Computed values

According to r2SCAN+U+rVV10, Tl23Cu8MoBr48 (P-1, No. 2) has a volume of 29.2 Å^3/atom.
At the r²SCAN level, TlZn8Co15S32 (R-3m) shows a volume of 16.1 Å^3/atom.
At the r²SCAN level, La2RuPdGe2 (P-4m2, No. 115) shows a volume of 22.1 Å^3/atom.
At the r²SCAN level, RaAl3Si (P4/nmm, No. 129) shows a volume of 23.5 Å^3/atom.
At the r²SCAN level, Sc3NiPd2 (P4/mmm) shows a volume of 17.1 Å^3/atom.
According to r²SCAN, Pt3PbSb2 (Cmcm, No. 63) has a volume of 21.4 Å^3/atom.
According to PBEsol, CsBa6Zr7O21 (R-3, No. 148) has a volume of 14.7 Å^3/atom.
At the r²SCAN level, ScNiGe (Pnma, No. 62) shows a volume of 15.4 Å^3/atom.
At the r2SCAN+rVV10 level, LaWB4 (Pbam) shows a volume of 11.5 Å^3/atom.
According to r²SCAN, NbAlB (Cmcm, No. 63) has a volume of 12.6 Å^3/atom.
At the r2SCAN+rVV10 level, BiGa2O3F3 (P31m, No. 157) shows a volume of 12.8 Å^3/atom.
At the r²SCAN level, FeNi6Al (P4/mmm, No. 123) shows a volume of 10.9 Å^3/atom.
At the r2SCAN+rVV10 level, YIn2Te4 (R-3m) shows a volume of 35.8 Å^3/atom.
According to r²SCAN, A15 Nb3In has a volume of 18.7 Å^3/atom. Experimentally, Nb3In (Pm-3n) has a volume of 18.64 Å³/atom (diffraction).
According to r²SCAN, CuSi17As3 (Pm) has a volume of 20.7 Å^3/atom.
At the HSE06 level, CaMo2O7 (P21, No. 4) shows a volume of 19.0 Å^3/atom.
At the r²SCAN level, Ta7WSi16 (P222, No. 16) shows a volume of 14.5 Å^3/atom.
According to LDA, Si5O(AsO4)6 (R-3) has a volume of 12.8 Å^3/atom.
According to r²SCAN, β-sulfur trioxide (P21/c, No. 14) has a volume of 13.9 Å^3/atom. Experimentally, it has a volume of 13.78 Å³/atom (diffraction).
At the HSE06 level, CrSi2-type WAl2 shows a volume of 15.2 Å^3/atom.
According to r²SCAN, Sr2Al3O6 (I-43m, No. 217) has a volume of 18.4 Å^3/atom.
According to HSEsol, Ag15Cd8SnGe8BSe31 (P1, No. 1) has a volume of 25.5 Å^3/atom.
At the r2SCAN+rVV10 level, Hg4Cd30Te (P3) shows a volume of 22.7 Å^3/atom.
According to r²SCAN, CuAu7 (I4/mmm, No. 139) has a volume of 16.9 Å^3/atom.
At the B3LYP level, Bi5AlTiSi5O21 (P1) shows a volume of 13.7 Å^3/atom.
At the r²SCAN level, Sr2LaCu2O7 (I4/mmm, No. 139) shows a volume of 12.3 Å^3/atom.
At the r²SCAN level, In2SiO4F2 (Pnma, No. 62) shows a volume of 11.6 Å^3/atom.
At the r²SCAN level, Zr2TiSi2 (P4/mbm, No. 127) shows a volume of 17.8 Å^3/atom.
At the r2SCAN+rVV10 level, KPtGa4Ge2 (P4/mmm, No. 123) shows a volume of 19.5 Å^3/atom.
According to r2SCAN+D4, RaZnAlSbTe2 (P2221, No. 17) has a volume of 32.5 Å^3/atom.
At the r²SCAN level, Ni11Pd6Au4 (C2/m, No. 12) shows a volume of 13.4 Å^3/atom.
At the r²SCAN level, Y4RhSe3 (I-43m, No. 217) shows a volume of 24.3 Å^3/atom.